DFT results

- GaGdO3 in Cmcm, no. 63: SevenNet-0 (machine-learned potential) (remark: without LO-TO splitting) highest zone-center phonon frequency 615 cm-1
- Sc6WO12 in R-3, -2% uniaxial strain along [1-100]: DFT (r2SCAN) hole mass (harmonic mean over directions) 1.159 m_e, energy relative to the unstrained cell 2.742 meV/atom, uniaxial stress, positive in tension -3.641 GPa
- red lead (Pb3O4), -1.2% uniaxial strain along [110]: DFT (PBEsol) volume 18.4 Å³/atom; vs experimental value: unstrained Pb3O4 (P42/mbc): volume 18.20 Å³/atom (293 K, diffraction)
- Ga4Al2PSb5 in P3m1, no. 156: DFT (PBEsol) volume 27.2 Å³/atom
- SrLaF5 in C2/c, no. 15: hybrid DFT (HSE06) computed band gap 9.13 eV
- Sr2Cu2ZrSe5 in C2/m, no. 12, +1.5% uniaxial strain along [010]: GW (G0W0 from r2SCAN) computed band gap 0.60 eV
- RbBrCl2 in R-3m, +1% biaxial strain in the (0001) plane: DFT (r2SCAN) mean electron effective mass 1.14 m_e
- ordered Nb0.8Ta0.2C in I4/m, no. 87: LDA (VWN) density of states within about 0.2 eV of the Fermi level 0.366 states/eV per atom